| Compound | Symmetry | System | Method | Remark | Result | measured |
|---|---|---|---|---|---|---|
| MgZn3S2Se2 | P3m1 | (11-20) surface, 10.0 Å film | PBEsol+D3(BJ) | doubtful: it includes the strain energy of another functional's geometry | surface energy per unit area 0.68 J/m2 | - |
| Hf$_{2}$CN | R$\bar{3}$m | O$_{\mathrm{C}}$ center, 1 of 7 replaced | PBEsol | - | substitution energy E$_{sub}$ -3.18 eV | - |
| rock-salt rubidium bromide | - | Br$_{\mathrm{i}}^{×}$ center, supercell size: 32 atoms, chemical potential limit: Br-rich | PBEsol | - | ΔE$_{f}$ 1.37 eV | - |
| alpha-titanium tribromide | - | Mn$_{\mathrm{Ti}}$ center, 25% Mn-doped | LDA | - | net spin magnetisation per cell 7 μB; maximum site-projected spin moment 4.127 μB | - |
| Zr$_{2}$Hf$_{2}$Se$_{5}$Te$_{3}$ | Pm | 2D slab, 1 layer thick | PBE+D3(BJ) | - | mean nearest-neighbour distance 2.723 Å; vertical distance between the top and bottom atoms 3.457 Å; unit-cell edge length a 3.789 Å; length of lattice vector b 13.12 Å | - |
| ZnCd$_{3}$S$_{2}$Te$_{2}$ | Cmm2 | Cd$_{\mathrm{Te}}^{×}$ center, 32 atoms/cell | r2SCAN | - | calculated largest spacing between adjacent energy levels near the Fermi level 1.216 eV; calculated E$_{gap}$ (HOMO-LUMO) 1.216 eV | - |
| In$_{3}$PAs$_{2}$ | Imm2 | (100) slab, d$_{slab}$ = 8.5 Å | HSE06 | - | calculated VBM–CBM gap 1.71 eV | bulk In3PAs2 (alloy, F-43m): band gap = 0.7 eV (0 K, transmission edge and photoluminescence) |
| Ti$_{3}$NbHf$_{2}$C$_{6}$ | C2/m | - | PBE | - | density of states N(E) averaged over approximately E$_{F}$ ± 0.4 eV 0.213 states/eV per atom | - |